{"compound": "baddeleyite-type hafnium(IV) oxide", "system": "(001) facet, 5.2 Å film", "method": "r²SCAN", "remark": "doubtful: the cells may differ in a second way, such as a distortion that only some of them made, so their differences needn't come from the stated change", "ionization potential [eV]": 7.47}
{"compound": "α-SnSe", "space_group": "Pnma", "system": "sheet, 1 layer", "measured": "SnSe (orthorhombic (GeS-type, Pnma)): ionisation energy 4.92 eV ((100) face, XPS secondary cut-off)", "method": "PBE", "ionization potential [eV]": 4.33}
{"compound": "6H-zinc monosulfide", "space_group": "P6_3mc, hexagonal", "system": "(10-10) facet, 7.8 Å film", "measured": "ZnS (phase not stated): ionisation energy 7.6 eV", "method": "LDA", "ionization potential [eV]": 5.26}
{"compound": "monoclinic lithium metatitanate", "space_group": "C2/c, monoclinic", "system": "(010) facet, 8.6 Å film", "method": "revPBE", "ionization potential [eV]": 6.20}
{"compound": "SrZnPF", "system": "(100) film, about 8 Å thick", "method": "PBE", "ionization potential [eV]": 3.87}
{"compound": "trigonal ordered Sn1.5Ge0.5C", "space_group": "P3m1, trigonal", "system": "(11-20) facet, 3.7 Å film", "method": "PBEsol", "ionization potential [eV]": 4.82}
{"compound": "In2AlP3", "space_group": "Imm2", "system": "(010) surface, 18.2 Å film", "method": "RPBE", "ionization potential [eV]": 5.22}
{"compound": "H2ZnO2", "space_group": "P-3m1", "system": "sheet, 1 layer", "method": "revPBE+D3(BJ)", "ionization potential [eV]": 3.56}